When unstrained BeSe (F-43m) is measured, the electronic permittivity is 6.1. PBEsol predicts that zinc-blende BeSe (F-43m) (+1% biaxial strain in the (001) plane, other dimensions held) has a mean high-frequency relative permittivity of 6.097, a static refractive index n(0) averaged over directions of 2.469 and an optical anisotropy Δn (ne − no) of -0.009. PBEsol predicts that Cs2Sn2O3 (R-3m) (remark: doubtful) has a mean high-frequency relative permittivity of 5.292 and a static refractive index n(0) averaged over directions of 2.300. PBEsol predicts that Cs2TeS2 (Cmc2_1) (remark: doubtful) has a mean high-frequency relative permittivity of 6.104 and a static refractive index n(0) averaged over directions of 2.471. PBEsol predicts that CdMg2O3 (P3m1) (remark: doubtful) has a mean high-frequency relative permittivity of 4.058 and a static refractive index n(0) averaged over directions of 2.014. PBEsol gives Mg3O2Se (Cc) a mean high-frequency relative permittivity of 4.399 and a static refractive index n(0) averaged over directions of 2.097. r2SCAN gives Rb4HCl3 (Cmmm) a mean high-frequency relative permittivity of 2.320 and a static refractive index n(0) averaged over directions of 1.523. PBEsol predicts that CaMg2CdO4 (Cmmm) has a mean high-frequency relative permittivity of 4.066 and a static refractive index n(0) averaged over directions of 2.016. r2SCAN predicts that Ga2SiTe (I-42d) (uniaxially strained by -1% along [001]) (remark: doubtful) has a mean high-frequency relative permittivity of 12.27 and a static refractive index n(0) averaged over directions of 3.503.